First-principles data

Calculations on trigonal Al3Ga3S3SeTe2 (space group P31m, no. 157) with MACE-MPA-0+D3(BJ) (machine-learned potential) yield an average volume per atom of 25.5 A^3/atom.
With rev-vdW-DF2, we obtain for rhombohedral Hg3Mg2S5 (space group R-3m, no. 166) an average volume per atom of 20.3 A^3/atom.
Calculations on hexagonal BaCdOSe (space group P63mc, no. 186) with PBEsol+D3 yield an average volume per atom of 24.5 A^3/atom.
Calculations on RbMgAgTe2 (space group I-4m2) with LDA yield an average volume per atom of 29.2 A^3/atom.
With LDA, we obtain for rhombohedral GaInSe6Zn3 (space group R3m, no. 160) an average volume per atom of 23.0 A^3/atom.
Calculations on zinc-blende MgSe with MS0 yield an average volume per atom of 26.4 A^3/atom.
Calculations on orthorhombic FeRuTaZn (space group Imm2, no. 44) with r²SCAN (remark: doubtful) yield an average volume per atom of 13.8 A^3/atom.
With vdW-DF-C09, we obtain for trigonal Co2LaMgP2 (space group P-3m1, no. 164) an average volume per atom of 15.4 A^3/atom.
Calculations on chalcopyrite CuGaTe2 (-3% uniaxial strain along [110]) with r²SCAN yield an average volume per atom of 26.9 A^3/atom.
Calculations on V3CoIr2 (space group C2/m) with r2SCAN+rVV10 yield an average volume per atom of 12.9 A^3/atom.
With PET-OMat-S (machine-learned potential), we obtain for rhombohedral BaTe (space group R3m, no. 160) an average volume per atom of 44.8 A^3/atom. Experiment gives BaTe (Fm-3m) a volume of 42.62 Å³/atom (diffraction).
With PET-OMat-S+D3(BJ) (machine-learned potential), we obtain for trigonal S3SeSi2 (space group P-3m1, no. 164) an average volume per atom of 18.9 A^3/atom.
With SevenNet-0 (machine-learned potential), we obtain for hexagonal CSbTi2 (space group P63/mmc, no. 194) an average volume per atom of 15.3 A^3/atom.
With r²SCAN, we obtain for AgInSe2 (space group P3m1) an average volume per atom of 28.4 A^3/atom. Experiment gives AgInSe2 (I-42d) a volume of 27.00 Å³/atom (diffraction).
With GGA-PBEsol, we obtain for trigonal Mg2STe (space group P3m1, no. 156) an average volume per atom of 27.5 A^3/atom.
Calculations on HfPt7 (space group Fm-3m) with TM yield an average volume per atom of 15.5 A^3/atom.
With r²SCAN, we obtain for Cs4Cu4Te3Se (space group Cm) (-1.5% uniaxial strain along [100]) an average volume per atom of 40.8 A^3/atom.
Calculations on rhombohedral Al2N5Sc3 (space group R-3m, no. 166) with HSE yield an average volume per atom of 10.1 A^3/atom.
With HSE06+D3(BJ), we obtain for monoclinic S2Sb3ScSe4 (space group Pm, no. 6) an average volume per atom of 24.3 A^3/atom.
Calculations on tetragonal CuGaV2 (space group P4/mmm, no. 123) with GGA-PBEsol yield an average volume per atom of 12.7 A^3/atom.
With r²SCAN, we obtain for tetragonal Ga2MgZn2 (space group I4/mmm, no. 139) an average volume per atom of 17.4 A^3/atom.
Calculations on In2Ga2AsP2Sb (space group P2) (at 1.5 GPa) with SevenNet-l3i5 (machine-learned potential) yield an average volume per atom of 25.8 A^3/atom.
Calculations on cubic TeZn (space group F-43m, no. 216) with LDA yield an average volume per atom of 27.3 A^3/atom. Experimentally, it has a volume of 28.08 Å³/atom (diffraction).
Calculations on monoclinic Al3As4Ga2InSb2 (space group Cm, no. 8) (-1.5% uniaxial strain along [100]) with r²SCAN yield an average volume per atom of 25.6 A^3/atom.